Computed values

| Crystal | Symmetry | System | lab value | Method | Remark | Result |
|---|---|---|---|---|---|---|
| tetragonal Sr2PtCd3Al4 | P-4m2, tetragonal | - | - | r2SCAN+SOC | doubtful | density of states within about 0.4 eV of the Fermi level 0.401 states/eV per atom |
| Pd3S4 | Fd-3m | - | - | HSE06 | - | density of states within about 0.4 eV of the Fermi level 0.219 states/eV per atom |
| HfAuAg | P4/nmm | - | - | HSE06 | - | density of states within about 0.4 eV of the Fermi level 0.346 states/eV per atom |
| tetragonal CrFeCo2 | P4/mmm, tetragonal | - | - | r2SCAN | doubtful | density of states within about 0.4 eV of the Fermi level 0.617 states/eV per atom; spin polarisation near the Fermi level -85.89 %; largest spin moment on one atom 3.139 μB |
| tetragonal La4SbTe7 | P-4m2, tetragonal | substitutional iodine impurity at the tellurium site (ITe) (site 2 of 5), site fraction 1/14 | - | SOGGA | - | density of states within about 0.4 eV of the Fermi level 0.201 states/eV per atom |
| tetragonal FeNi6 | I4/mmm, tetragonal | - | - | r2SCAN | - | density of states within about 0.4 eV of the Fermi level 0.996 states/eV per atom; spin polarisation near the Fermi level -73.00 %; largest spin moment on one atom 2.872 μB |
| Hf4ZrS8Te2 | P3m1 | neutral Zr-on-Hf antisite (site 4 of 4), 45-atom cell | - | rVV10 | doubtful | density of states within about 0.4 eV of the Fermi level 0.259 states/eV per atom |
| orthorhombic Ba2Au3CuAs4 | C222, orthorhombic | - | - | r2SCAN+SOC | - | density of states within about 0.4 eV of the Fermi level 0.352 states/eV per atom |
| cubic TaNb6In | Pm-3, cubic | - | - | SOGGA | - | density of states within about 0.4 eV of the Fermi level 0.989 states/eV per atom |
| trigonal Ti6Ge2Si | P31m, trigonal | - | - | HISS | - | density of states within about 0.4 eV of the Fermi level 0.433 states/eV per atom |
| MgLa2Y | P4mm | - | - | r2SCAN+SOC | - | density of states within about 0.4 eV of the Fermi level 1.246 states/eV per atom |
| hexagonal Sc5As3 | P63/mcm, hexagonal | - | - | PBEsol | - | density of states within about 0.4 eV of the Fermi level 0.751 states/eV per atom |
| tetragonal HfZr4TiN6 | P4mm, tetragonal | substitutional carbon impurity at the nitrogen site (CN) (site 6 of 6), site fraction 1/24 | - | PBEsol | - | density of states within about 0.4 eV of the Fermi level 0.345 states/eV per atom |
| cubic RhAuCuZn | F-43m, cubic | neutral rhodium vacancy defect (VRh), 32-atom simulation cell | - | PBEsol | - | density of states within about 0.4 eV of the Fermi level 0.344 states/eV per atom |
| hexagonal BaPd2Al3 | P6/mmm, hexagonal | substitutional silver impurity at the palladium site (AgPd), site fraction 1/12 | - | PBEsol | - | density of states within about 0.4 eV of the Fermi level 0.604 states/eV per atom |
| monoclinic FrAgF5 | C2/m, monoclinic | neutral copper interstitial (Cu_i), 28-atom simulation cell | - | PBEsol | - | density of states within about 0.4 eV of the Fermi level 0.271 states/eV per atom |
| orthorhombic Ti3Fe | Cmcm, orthorhombic | neutral iron self-interstitial (Fe_i), 24-atom simulation cell | - | HSE12s | - | density of states within about 0.4 eV of the Fermi level 0.714 states/eV per atom |
| tetragonal CaPt2AlGe | P4/nmm, tetragonal | - | - | r2SCAN+SOC | - | density of states within about 0.4 eV of the Fermi level 0.500 states/eV per atom |
| orthorhombic CaNbIr2Zn | F222, orthorhombic | - | - | r2SCAN | - | density of states within about 0.4 eV of the Fermi level 0.492 states/eV per atom |
| tetragonal Co2HfSi2 | I4/mmm, tetragonal | substitutional copper impurity at the silicon site (CuSi), site fraction 1/10 | - | PBEsol | - | density of states within about 0.4 eV of the Fermi level 0.581 states/eV per atom |
| trigonal VW4CN4 | P3m1, trigonal | substitutional fluorine impurity at the nitrogen site (F_N) (site 4 of 4), site fraction 1/16 | - | r2SCAN+SOC | - | density of states within about 0.4 eV of the Fermi level 0.347 states/eV per atom |
| tetragonal Fe2B | I4/mcm | - | ordered moment 1.9 μB (tetragonal CuAl2-type, for Fe) | PBEsol | - | density of states within about 0.4 eV of the Fermi level 0.863 states/eV per atom; spin polarisation near the Fermi level -6.95 %; largest spin moment on one atom 1.751 μB |
| monoclinic YPdGe2 | P21/m, monoclinic | - | - | r2SCAN | - | density of states within about 0.4 eV of the Fermi level 0.322 states/eV per atom |
| orthorhombic CeRu2CP | Cmcm, orthorhombic | - | - | TASK | - | density of states within about 0.4 eV of the Fermi level 1.230 states/eV per atom |
| trigonal BaSrIr2O6 | P3m1, trigonal | - | - | rVV10 | - | density of states within about 0.4 eV of the Fermi level 0.481 states/eV per atom |
| monoclinic GeSi4C4Sn | Cm, monoclinic | - | - | HSE06 | - | density of states within about 0.4 eV of the Fermi level 0.081 states/eV per atom |
| cubic Mn3Co8Si5 | Pm-3m, cubic | substitutional nickel impurity at the manganese site (NiMn), site fraction 1/6 | - | PBEsol | - | density of states within about 0.4 eV of the Fermi level 0.503 states/eV per atom; spin polarisation near the Fermi level 3.58 %; net spin moment of the cell 29.57 μB; largest spin moment on one atom 2.985 μB |
| tetragonal Ta8Zn | I4/mmm, tetragonal | neutral oxygen interstitial (O_i), 27-atom simulation cell | - | PBEsol | - | density of states within about 0.4 eV of the Fermi level 0.838 states/eV per atom |
| orthorhombic La4SbSe2S | Imma, orthorhombic | neutral lanthanum vacancy defect (VLa) (next to 2 S, 1 Sb and 3 Se), 32-atom simulation cell | - | PBEsol | - | density of states within about 0.4 eV of the Fermi level 0.466 states/eV per atom |
| monoclinic ZrNbTe4 | C2/m, monoclinic | neutral tellurium-on-niobium antisite (TeNb), 36-atom simulation cell | - | SG4 | - | density of states within about 0.4 eV of the Fermi level 0.515 states/eV per atom |
| rhombohedral Sc4IrNi2Cu | R-3m, rhombohedral | substitutional iron impurity at the nickel site (FeNi), 25% Fe doping | - | LDA | - | density of states within about 0.4 eV of the Fermi level 0.653 states/eV per atom |
| hexagonal Ta4Al3 | P6/mmm, hexagonal | neutral nitrogen interstitial (N_i), 28-atom simulation cell | - | optB88-vdW | - | density of states within about 0.4 eV of the Fermi level 0.667 states/eV per atom |